DFT results

Q: What does MS-PBEl give for In₆NSbP₂As₂ [Cm, monoclinic] (remark: doubtful: it includes the strain energy of another functional's geometry)?
A: The In₆NP₃As₂–In₆NSb₃As₂ mixing energy (Cm endmembers as reference) is 16.01 meV atom⁻¹.

Q: What does r²SCAN give for the ZrTiO₄(001) surface [P2₁, monoclinic] (d_slab = 10.2 Å)?
A: The calculated bandgap is 3.01 eV.
In the lab, bulk ZrTiO4 (alloy, Pbcn) shows a band gap of 3.65 eV (diffuse reflectance at room temperature).

Task: estimate the GGA-PBEsol result for a neutral Hg vacancy in a sheet of HgI₂ (24-atom simulation cell, Hg-rich chemical potentials).
Answer: formation enthalpy 1.41 eV

Q: What does r²SCAN give for the Ba₂Cu₆P₃(101̄0) surface [P6̄2m, hexagonal] (d_slab = 6.7 Å)?
A: The D(E) averaged from about 0.2 eV below to about 0.2 eV above E_F is 0.248 states/eV per atom.

Task: estimate the MACE-MPA-0 (machine-learned potential) result for a neutral Ge vacancy (site 2 of 2) in 4H-GeC (32-atom simulation cell, Ge-rich chemical potentials).
Answer: formation enthalpy 4.78 eV

Task: estimate the vdW-DF3-opt2 result for the (001) facet of baryte (BaSO₄) (d_slab = 10.7 Å).
Answer: ionisation energy 6.79 eV

Q: What does HISS give for a film, in (001) orientation, of Sc₅Si₂Te₂ (with a thickness of about 11 Å, orientation given in the ordered crystal's own axes)?
A: The work function φ is 2.78 eV.

Task: estimate the LDA result for a neutral Na antisite on the Be site in NaBeP [P6₃/mmc, hexagonal] (54-atom cell, μ_i = μ_i(pure element)) (remark: doubtful: it includes the strain energy of another functional's geometry).
Answer: formation enthalpy 2.16 eV

Task: estimate the HSE result for a neutral Al vacancy (next to 4 Cu and 4 Rh) in Rh₃CuAl₄ [Pmmm, orthorhombic] (32-atom cell, μ_i = μ_i(pure element)) (remark: doubtful: it includes the strain energy of another functional's geometry).
Answer: formation enthalpy 2.16 eV

Q: What does r²SCAN give for a film, in (110) orientation, of TaMn (thickness t ≈ 13 Å)?
A: The D(E) averaged from about 0.2 eV below to about 0.2 eV above E_F is 0.623 states/eV per atom.

Task: estimate the MACE-MPA-0 (machine-learned potential) result for S at the Te position in AgInTe₂ [I4̄2d, tetragonal] (1/16 substitution).
Answer: substitution energy E_sub -0.06 eV

Q: What does SOGGA give for Si substituting for C in V4In2CN [P-3m1] (1 in 4)?
A: The D(E) averaged from about 0.4 eV below to about 0.4 eV above E_F is 0.790 states/eV per atom.